[GGA-PBE] Co-Pd compound CoPd (#166): D(E) averaged from about 0.4 eV below to about 0.4 eV above E_F = 1.251 states/eV per atom, degree of spin polarisation around E_F = -71.88 %, largest on-site spin moment = 1.909 μB [observed: Co0.5Pd0.5 (alloy, Fm-3m): ordered moment = 1.97 μB (for Co, magnetic diffuse neutron scattering)]
[PBE+D3(BJ)] ordered W0.5Mo0.5Te2 (#11): D(E) averaged from about 0.4 eV below to about 0.4 eV above E_F = 0.331 states/eV per atom, shear modulus (VRH average) = 27.06 GPa, Hill-averaged Young's modulus = 69.50 GPa